First-principles data

When monoclinic ordered Zr0.5Ti0.5O2 (space group P2/c, monoclinic) is calculated with r2SCAN, the formation energy from the elements is -3.48 eV atom⁻¹. Experiment gives ZrTiO4 (alloy, Pbcn) a formation enthalpy of -2024 kJ/mol (298 K, oxide-melt solution calorimetry).
When orthorhombic SbScSe2 (space group Pnma, orthorhombic) (no spin) is calculated with r2SCAN+rVV10, the formation energy from the elements is -1.23 eV atom⁻¹.
We ran r2SCAN on triclinic Sc4Si3 (scandium silicide) (space group P1, triclinic) and found that its formation energy from the elements is -0.78 eV atom⁻¹.
When monoclinic Bi2Mn4O9 (bismuth manganese oxide) (space group C2/c, monoclinic) is calculated with r2SCAN, the formation energy from the elements is -1.79 eV atom⁻¹.
When tetragonal Cr2Ga3Si (chromium gallium silicide) (space group P4/mmm, tetragonal) is calculated with r2SCAN, the formation energy from the elements is -0.04 eV atom⁻¹.
When LaVAl2 (space group R-3m) is calculated with r2SCAN, the formation energy from the elements is -0.36 eV atom⁻¹.
We ran r2SCAN on tetragonal MgN4OSc4 (space group I4/m, tetragonal) and found that its formation energy from the elements is -2.28 eV atom⁻¹.
We ran r2SCAN on orthorhombic scandium monosilicide (space group Amm2, orthorhombic) and found that its formation energy from the elements is -0.73 eV atom⁻¹.
We ran r2SCAN on rhombohedral Hf-Mn-Zn compound Hf4Mn3Zn6 (space group R-3m, rhombohedral) and found that its formation energy from the elements is -0.21 eV atom⁻¹.
When Sb2As2Se3 (space group R-3m) is calculated with r2SCAN+D4, the formation energy from the elements is -0.15 eV atom⁻¹.
We ran r2SCAN on orthorhombic Zn2InN (zinc indium nitride) (space group Pmc2_1, orthorhombic) and found that its formation energy from the elements is 0.00 eV atom⁻¹.
When CuAu5Se3 (space group P1) is calculated with r2SCAN+rVV10, the formation energy from the elements is -0.06 eV atom⁻¹.